Computed values

| crystal | symmetry | system | expt. | method | remark | result |
|---|---|---|---|---|---|---|
| BiSb | P4/mmm | started as Pm | - | PBEsol+D3(BJ) | - | density of states within about 0.2 eV of the Fermi level 0.575 states/eV per atom |
| rock-salt cerium monosulfide | - | - | - | WC | - | mean Fermi velocity 1.458 10⁵ m/s |
| VFeBi | F-43m, No. 216 | - | - | AM05 | - | mean electron effective mass 0.56 electron masses |
| PtFeCo3Ni3 | P4mm | - | - | PBEsol | - | computed band gap 0.0 eV |
| gold | - | - | bulk modulus = 172.5 GPa (single crystal, 300 K, ultrasonic pulse-echo) | AM05 | - | bulk modulus 164 GPa |
| Li2In3Sn2Pb | Pmmm, No. 47 | +1.5% biaxial strain in the (001) plane, other dimensions held | - | PBE | - | mean distance to the nearest neighbour 3.265 Å; shortest distance from Pb to its first shell of neighbours 3.320 Å; longest distance from Pb to its first shell of neighbours 3.381 Å |
| anti-K2NiF4-type Sr4Sb2O | - | - | - | MACE-MPA-0 (machine-learned potential) | without LO-TO splitting | highest zone-center phonon frequency 258 cm⁻¹ |
| Sc4AlGaN6 | C2/m, No. 12 | - | - | r2SCAN | - | volume 11 Å³ per atom |
| VTi3Si4 | Pmmm | -0.5% biaxial strain in the (001) plane | - | MACE-MPA-0 (machine-learned potential) | - | volume 14 Å³ per atom |
| barium calcium tungstate | I4/m, No. 87 | +2.4% biaxial strain in the (110) plane | unstrained Ba2CaWO6 (I4/m): optical gap = 3.6 eV (at room temperature, from the onset of optical absorption) | PBEsol | - | computed band gap 2.8 eV |
| In3GaP4 | Cm | -1% uniaxial strain along [001] | - | r2SCAN | - | energy relative to the unstrained cell 0.847 meV/atom; uniaxial stress, positive in tension -1.046 GPa |
| YGa3InN5 | Imm2, No. 44 | - | - | SCAN | - | mean electron effective mass 0.37 electron masses |
| Na2Bi2Se3S | Imm2, No. 44 | - | - | LDA | - | hole mass (harmonic mean over directions) 0.117 m_e |
| Rb2S3 | Cmc21 | +1% biaxial strain in the (100) plane | - | LDA | doubtful: the differences between the cells may be largely numerical noise or rounding | hole mass (harmonic mean over directions) 3.088 m_e |
| TiAl3-type TaGa3 | - | - | - | PET-OMAD-S (machine-learned potential) | without LO-TO splitting | highest zone-center phonon frequency 218 cm⁻¹ |
| Fe2Co3Ni3 | Pmmm, No. 47 | +1.2% uniaxial strain along [100] | - | PBE | - | density of states within about 0.2 eV of the Fermi level 0.847 states/eV per atom; spin polarisation near the Fermi level -63.69 %; largest spin moment on one atom 2.708 μB; energy relative to the unstrained cell 0.599 meV/atom; uniaxial stress, positive in tension 1.674 GPa |